- CoMoNb2 (P4/mmm), +3.6% uniaxial deformation along [001], cell otherwise fixed: LDA total magnetic moment per atom 0.00 μ_B/atom
- zirconium trisulphide (ZrS3) (P21/m), under uniaxial strain of +0.75% in the [100] direction: PBEsol on HSE06 bands with spin–orbit coupling orientation-averaged electron mobility at 300 K 50.49 cm²/Vs, electron mobility along the stress direction at 300 K 48.69 cm²/Vs, average μe perpendicular to the stress direction at T = 300 K 51.40 cm²/Vs, μh (300 K, directional average) 26.56 cm²/Vs, longitudinal hole mobility μh (along the stress, T = 300 K) 19.79 cm²/Vs, average μh normal to the stress axis at 300 K 29.95 cm²/Vs; vs measured: ZrS3 (P21/m): electron mobility = 10.3 cm²/(V s) (2.3e+16 carriers per cm³, 289 K, Hall mobility, Hall effect)
- lanthanum sesquioxide (La2O3) (Pnma): GGA-PBEsol calculated bandgap energy 2.37 eV; vs measured: La2O3 (P-3m1): band gap = 6.0 eV (approximate)
- InAl4P5 (R3m), +1% biaxial strain in the (0001) plane, other dimensions held: M05-2X calculated bandgap energy 3.91 eV
- Al4InN2P3 (R3m): LDA formation energy from the elements -0.62 eV per atom
- AlGa3P2N2 (Amm2): r²SCAN (remark: without LO-TO splitting) ω_max(Γ) 558 1/cm
- BiHgSbF8 (Cm): r²SCAN direction-averaged hole mass mh (harmonic mean) 2.139 m_0, maximum zone-centre vibrational frequency of the computational cell 548.5 1/cm
- Ba3Sr3AsP2Br3 (Cm): GAM (remark: doubtful: it includes the strain energy of another functional's geometry) energy of mixing ΔE_mix (reference states: BaSrPBr and BaSrAsBr, both in space group R3m) 1.124 meV/atom
- In2CoSc3 (P4/mmm), under biaxial strain of +1.2% in the (110) plane: PET-OMat-S (machine-learned potential) atomic volume 20.4 A^3/atom
- AgK2Sb (Cmcm): r²SCAN maximum first-shell bond length around antimony 2.702 Å
- layered hexagonal MoMgN2: r²SCAN+D3(BJ) εs 15.0
- CoNb2 (I4/mcm): TM atomic volume 15.3 A^3/atom
- ZnSr2O2Cl2 (I4/mmm): r²SCAN+rVV10 formation energy from the elements -2.64 eV per atom
- epsilon-InSe (P-6m2), -1% uniaxial strain along [0001]: HSE06+D3 unit-cell edge length a 4.033 Å, unit-cell parameter c 16.95 Å, ρ 5.391 g/cc, average nearest-neighbor distance 2.640 Å, shortest center-to-vertex distance in the Se coordination polyhedron 2.639 Å, maximum first-shell bond length around selenium 2.640 Å; vs measured: unstrained InSe (P-6m2): a = 4.005, c = 16.64 Å (X-ray diffraction); unstrained InSe (phase not stated): density = 5.55 g/cm³
- VNbN2 (Pmc21): AM05 calculated bandgap energy 0.00 eV
- Rh5Ta3 (Cmmm), under biaxial strain of -1.6% in the (001) plane: r²SCAN electronic density of states near the Fermi level (within about 0.2 eV) 0.730 states/eV per atom, strain energy per atom 6.846 meV/atom, average in-plane stress (σxx + σyy)/2 (tensile > 0) -4.687 GPa